DFT results

compound  space group  theory  mean atomic volume [Å^3/atom]  expt.
simple cubic Ge  Pm3̄m, cubic  revPBE  20.3  Ge (Fd-3m): volume = 22.63 Å³/atom (298 K, diffraction)
LiMg₂  P6₃/mmc, hexagonal  DFT (PBEsol)  21.2  -
Ba2Ta2O7  Fd-3m  DFT (PBE)  15.0  -
hexagonal delafossite CuScO₂  -  DFT (PBEsol)  12.6  volume = 12.79 Å³/atom (300 K, diffraction)